According to mBEEF, Ir4Cr4Mn (Imm2, #44) (remark: not the ground state) has a density of states within about 0.2 eV of the Fermi energy of 0.846 states/eV per atom, a spin polarization around the Fermi energy of 4.60 % and a max. atomic spin moment ms of 3.503 μ_B.
At the DD-r2SCANH level, C10H4N2S2 (P-1, #2) (under an applied pressure of 4 GPa) shows a calculated lowest direct band-gap energy E_dir of 3.127 eV.
According to rVV10, C44H34N2O6 (P-1, #2) has an a of 4.572 angstrom, a unit-cell edge length b of 12.80 angstrom, a unit-cell edge length c of 13.77 angstrom, a theoretical density of 1.469 g/cm³ and a mean nearest-neighbour (NN) spacing of 1.178 angstrom. Experiment gives it a = 4.746, b = 12.72, c = 13.562 Å (single crystal, 150 K, single-crystal X-ray diffraction, on the paper's own axes).
According to DFT (PBEsol), AgInS2 (R-3m) has a density of states within about 0.2 eV of the Fermi energy of 0.192 states/eV per atom and a mean carrier speed at the Fermi energy of 3.404 10⁵ m/s.